| Crystal | Space group | Case | Theory | Remark | Result | experiment |
|---|---|---|---|---|---|---|
| PNO₂F₆ | C2/m | - | SevenNet-l3i5+D3(BJ) (machine-learned potential) | doubtful: it relaxed to a cell whose proportions differ from the given one's by over 8% | formation energy -1.85 eV per atom | - |
| Rb₂LiTlCl₆ | Fm3̄m | - | HSE06 | - | computed smallest direct gap 2.919 eV | - |
| LaYSbO₂ | I4mm | - | MACE-MPA-0 (machine-learned potential) | - | shear modulus (Hill average) 22.42 GPa; Young's modulus (Hill average) 61.13 GPa; elastic constant C11 129.0 GPa; elastic constant C12 82.68 GPa; elastic constant C13 42.83 GPa; elastic constant C33 98.04 GPa | - |
| CsZnAs | P6₃/mmc | - | r2SCANh | - | computed smallest direct gap 1.244 eV | - |
| TiPt₃ | I4/mmm | - | PBEsol | - | volume 14.9 Å³ per atom | TiPt3 (P-3m1): volume 14.61 Å³/atom (diffraction) |
| AuSnSb₂ | Cmmm | at a pressure of 0.5 GPa | HSE06 | - | mean Fermi velocity 9.927 10⁵ m/s | - |
| CaMgAgY | F4̄3m | +3.6% [110] uniaxial strain | PBEsol | without LO-TO splitting | highest zone-center phonon 233 cm⁻¹ | - |
| KBiSe₂ | R3m | - | r2SCAN | without LO-TO splitting | highest zone-center phonon 160 cm⁻¹ | - |
| sulphur (S) | Cmme | at a pressure of 2 GPa | LDA | without LO-TO splitting | highest zone-center phonon 731 cm⁻¹ | S (orthorhombic (rhombic), Fddd) at ambient pressure: highest zone-centre phonon 473 cm⁻¹ (polycrystal, 300 K, Raman-active Ag internal mode, Raman scattering) |
| sodium hexafluorotantalate (NaTaF₆) | Fm3̄m | - | r2SCAN | doubtful | electron effective mass 7.57 electron masses | - |
| MgZnHfO₄ | Imma | - | DD-r2SCANH+SOC | - | computed smallest direct gap 6.378 eV | - |
| InGa₅P₄As₂ | P3m1 | fixed InAl₅P₄As₂ cell | PET-OMat-S (machine-learned potential) | without LO-TO splitting | highest zone-center phonon 360 cm⁻¹ | - |
| Mg₅ZnO₆ | P6̄m2 | - | HSE06 | - | computed band gap 4.38 eV | - |
| V₄WRu | Cmmm | ε_biax = -1% in the (001) plane | r2SCAN | - | lattice constant a 4.203 Å; lattice constant b 8.951 Å; lattice constant c 4.287 Å; density 10.06 g/cm³; mean distance to the nearest neighbour 2.573 Å; shortest distance from W to its first shell of neighbours 2.585 Å | - |
| LaScIn | P4/nmm | - | r2SCAN | - | formation energy -0.45 eV per atom | - |
| L12 VIr₃ | - | +3% [001] uniaxial strain | WC | - | lowest optical phonon at the zone centre (negative if imaginary) 97.49 cm⁻¹ | - |
| BaTiIrGa | F4̄3m | - | PBEsol | - | lowest optical phonon at the zone centre (negative if imaginary) 89.48 cm⁻¹ | - |
| Hf₂AgCu | P4mm | - | LAK | - | formation energy -0.04 eV per atom | - |
| Ag₂InGaS₄ | I4̄ | - | PBEsol | - | lowest optical phonon at the zone centre (negative if imaginary) 33.64 cm⁻¹ | - |
| Mg₂VI₆ | P3̄1m | - | rVV10 | - | elastic constant C44 6.45 GPa; largest spin moment on one atom 2.720 μB; Poisson's ratio (Hill average) 0.276 | - |
| NiCu₂In₄ | R3̄m | +3% biaxial strain parallel to (0001), zero out-of-plane strain | r2SCAN | without LO-TO splitting | highest zone-center phonon 224 cm⁻¹ | - |
| molybdic oxide (MoO₃) | P6₃ | ε_biax = -2.4% in the (101̄0) plane | r2SCAN+SOC | - | volume 11.8 Å³ per atom | unstrained MoO3 (Pnma): volume 12.69 Å³/atom (diffraction) |
| ZnAlBO4 | I-4 | - | SevenNet-0 (machine-learned potential) | - | bulk modulus 138 GPa | - |
| HfNbSn | Fmm2 | - | WC | - | computed band gap 0.00 eV | - |